Computed values

[DD-PBE0] GeNH₆F (R3m): calculated smallest direct gap = 8.667 eV
[revTPSS] HfS₂ (R-3m), under uniaxial strain of +1% in the [0001] direction, other dimensions fixed: calculated smallest direct gap = 2.092 eV
[MGGAC] Ca₃Ti₂O₇ (I4/mmm), using the Sr₃Ti₂O₇ cell parameters: calculated smallest direct gap = 2.978 eV; vs lab value: unstrained Ca3Ti2O7 (Cmc21): band gap 3.94 eV (single crystal, 300 K, optical absorption)
[GW (G₀W₀@PBEsol)] TlCdRhCl₆ (P312): calculated smallest direct gap = 3.354 eV
[DFT (LDA)] InHOSe (P21/m): calculated smallest direct gap = 0.647 eV
[DFT-HSE06] CsRbTeF6 (P3), +1% biaxial strain in the (0001) plane, other dimensions held: calculated smallest direct gap = 6.277 eV
[MN15] Mg₂AuGaSe₄ (I-42m), at a pressure of 6 GPa: calculated smallest direct gap = 3.661 eV
[DFT-HSE06] NaSc₂BiO₆ (R3), at a pressure of 16 GPa: calculated smallest direct gap = 3.934 eV
[DFT (LDA)] Y₆WO₁₂ (R-3), [0001] axis strained uniaxially by -2.4%: calculated smallest direct gap = 3.248 eV
[HISS] RhGaS (Pmn21), -2% uniaxial strain along [010]: calculated smallest direct gap = 1.336 eV, energy relative to the unstrained cell = 4.248 meV/atom, uniaxial stress, positive in tension = -4.197 GPa
[DFT (LDA)] ZnSe (P3m1), under biaxial strain of +3% in the (0001) plane: calculated smallest direct gap = 0.785 eV; vs lab value: unstrained ZnSe (sphalerite, F-43m): band gap 2.58 eV (at Γ)
[rMS-RPBEl] LuScAu₂O₆ (P2/m): calculated smallest direct gap = 0.771 eV
[GW (G₀W₀@HSE06)] β-GaS (P63/mmc), +1.2% shear strain between [1-100] and [0001]: calculated smallest direct gap = 3.436 eV; vs lab value: unstrained GaS (P63/mmc): smallest direct gap 2.79 eV (powder, diffuse reflectance)
[r²SCAN+D3(BJ)-ATM] SrCaO₂ (I4₁/amd), under uniaxial strain of +3% in the [110] direction, other dimensions fixed: calculated smallest direct gap = 3.909 eV
[DFT-HSE06] In₄GaSb₅ (Imm2), under biaxial strain of -2.4% in the (001) plane: calculated smallest direct gap = 0.341 eV; vs lab value: unstrained Ga0.2In0.8Sb (alloy, F-43m): band gap 0.23 eV (polycrystal, 300 K, electrical and optical)
[DFT-PBEsol] Cs₂Ac₂SeS₃ (Pm), under uniaxial strain of +1.6% in the [100] direction, other dimensions fixed: calculated smallest direct gap = 2.417 eV